With bond-order (force field), we obtain for hexagonal ZnTe [P63mc, #186] (+1.6% uniaxial strain along [0001]) a strain energy of 1.509 meV atom⁻¹ and an axial stress under uniaxial loading (tensile positive) of 1.103 GPa. Calculations on YScAlN3 [P3m1, #156] with PBEsol yield a V/N of 11.2 Å³/atom. Calculations on CrB-type YSi [Cmcm] with PBEsol yield a V/N of 21.1 Å³/atom. In the lab, GaAs (F-43m) shows a highest zone-centre phonon of 268.2 cm⁻¹ (far-infrared ellipsometry). With PBEsol, we obtain for GaAs (remark: without LO-TO splitting) a top zone-centre optical mode of 268 cm-1.